Calculated properties

| formula | symmetry | case | lab value | method | remark | result |
|---|---|---|---|---|---|---|
| Co3 V1 | - | (0001)-oriented film, thickness: approx. 14 Å | - | r2SCAN | doubtful | electronic density of states near the Fermi level (within about 0.2 eV) 0.610 states/eV per atom; DOS spin polarization near EF -78.97 %; maximum atom-resolved spin moment 1.647 μB |
| trigonal Ba2 Cl1 H2 I1 O2 | P3m1 | substitutional S on the Cl site (SCl), 1 out of 4 | - | PBEsol | - | theoretical maximum gap around the Fermi energy 3.705 eV; theoretical energy of the lowest unoccupied state relative to the highest occupied state 0.000 eV |
| Mg1 Pd2 Sc3 | - | (110)-oriented film, about 12 Å thick, with lithium in place of the outermost magnesium | - | HSE06 | - | electronic density of states near the Fermi level (within about 0.2 eV) 0.619 states/eV per atom |
| BeAl2SiN4 | I-42m | - | - | HSE06 | - | theoretical maximum gap around the Fermi energy 4.687 eV; theoretical energy of the lowest unoccupied state relative to the highest occupied state 4.687 eV |
| CsPbCl2Br | P4/mbm | (101) surface, 9.4 Å film | bulk CsPbCl2Br (alloy, Pnma): band gap = 2.88 eV | N12-SX | - | theoretical VBM–CBM gap 4.10 eV |
| Sc5Ir4In | P4/mmm | (101) surface, 9.2 Å film | - | HSE06 | - | theoretical VBM–CBM gap 0.00 eV |
| monoclinic Ca1 Cl1 O2 Y1(010) slab | C2/m | 5.9 Å thin film | - | LDA | - | conduction band minimum below the vacuum level 2.07 eV |
| Ca2Fe2Ge2N | C2/m | (010) surface, 3.9 Å film | - | WC | doubtful | E_vac − EF 3.38 eV |